DFT results

Zr3FeAl3Si2 [P-62m], (10-10) surface, 11.4 Å film
functional: DFT (PBEsol)
WF: 3.64 eV

Fr₄ClBr₃ [#221], Br-site S, 1 of 12 replaced
functional: hybrid DFT (HSE06)
remark: doubtful
largest atomic spin magnetic moment: 0.901 Bohr magnetons

NbW2Mo3 [Cmmm], (010) surface, 9.5 Å film
functional: hybrid DFT (HSE06)
average DOS within approximately ±0.2 eV of the Fermi level: 1.060 states/eV per atom

Y₄CSn₂ [#139], (100)-oriented surface, 4.7 Å thick film
functional: hybrid DFT (HSE06)
remark: doubtful: it includes the strain energy of another functional's geometry
surface energy γ: 1.02 J m-2

TaMoReS₆ [#8]
functional: r²SCAN+D3(BJ)
calculated lowest direct band-gap energy E_dir: 1.038 eV

MgPd₅Ga [#123], neutral Pd vacancy defect (11-fold site), vs. pure elements, 28 atoms/cell
functional: r²SCAN+D3(BJ)
energy of formation: 1.31 eV

V₅Ru₂ [#12], (100)-oriented surface, 4.6 Å thick film
functional: HISS
calculated energy band gap: 0.00 eV

Ga4N3P [Pm], O substituting for N (site 3 of 3), 1 in 12
functional: DFT (r2SCAN)
calculated energy gap between occupied and unoccupied states: 0.000 eV

Ga₆AlAs₄Sb₃ [#8], Sb-site Bi (site 3 of 3), 1 of 9 replaced
functional: r²SCAN+SOC
remark: doubtful: it includes the strain energy of another functional's geometry
substitution energy: 0.67 eV

Ca₃AuAl₃Ge₂ [#157], neutral antisite Ge on the Al sublattice, vs. pure elements, 27 atoms/cell
functional: PET-MAD-S 1.6 (machine-learned potential)
energy of formation: 0.56 eV

zinc-blende cadmium sulfide
functional: r²SCAN50
calculated maximum gap around the Fermi energy: 4.582 eV
calculated energy gap between occupied and unoccupied states: 4.582 eV
measured: band gap = 2.4 eV (zincblende, 300 K, direct)

La₄Zr₃O₁₂ [#148], neutral Zr vacancy defect (site 1 of 2), supercell of 38 atoms
functional: r²SCAN+D3(BJ)-ATM
net magnetic moment of the simulation cell (spin only): 4 Bohr magnetons
largest atomic spin magnetic moment: 0.621 Bohr magnetons

CaYAuSeTe₂ [#63], Au-site Mg, 1 of 6 replaced
functional: DFT (PBEsol)
substitution energy: -0.75 eV

Cd₂SnSiP₄ [#82], (100)-oriented surface, 8.6 Å thick film
functional: SevenNet-l3i5 (machine-learned potential)
surface energy γ: 0.67 J m-2

Co₂GaGe [#225], neutral antisite Ge on the Co sublattice, supercell of 32 atoms
functional: DFT-LDA
average DOS within approximately ±0.4 eV of the Fermi level: 0.660 states/eV per atom
spin polarization near E_F: -7.93 %
net magnetic moment of the simulation cell (spin only): 6.492 Bohr magnetons
largest atomic spin magnetic moment: 0.512 Bohr magnetons

BaAg₂SiSe₂Te₂ [#5], (100)-oriented surface, 14.7 Å thick film
functional: hybrid DFT (HSE06)
remark: doubtful: the cells may differ in a second way, such as a distortion that only some of them made, so their differences needn't come from the stated change
ionisation energy: 5.57 eV

Ge₂SeTe [#26], nanosheet, 1-layer slab
functional: hybrid DFT (HSE06)
calculated energy band gap: 1.29 eV

Sc2In2GaN5 [Immm], (010) surface, 4.6 Å film
functional: BEEF-vdW
calculated energy band gap: 0.84 eV

Mn₂ZrGe₂, (100) thin film, thickness t ≈ 8 Å (ordered-cell indices), Ni substitution at the outermost Mn sites
functional: DFT (r2SCAN)
remark: doubtful
WF: 4.40 eV

Pt₃CuAl₂ [#123], (110)-oriented surface, 6.0 Å thick film
functional: HSE12s+SOC
WF: 4.90 eV

CrB4 [Immm]
functional: DFT (r2SCAN)
atomic volume: 7.4 A^3/atom
measured: volume = 7.45 Å³/atom (diffraction)

monoclinic tungsten trioxide [#14], W-site Pd (site 1 of 2), 1 of 8 replaced
functional: hybrid DFT (HSE06)
calculated energy gap between occupied and unoccupied states: 0.000 eV

KZnP, (11-20) thin film, around 10 Å in thickness, indices relative to the ordered structure's axes
functional: hybrid DFT (HSE06)
calculated lowest direct band-gap energy E_dir: 1.799 eV

SrNiAl₂ [#160]
functional: DFT (PBEsol)
atomic volume: 21.6 A^3/atom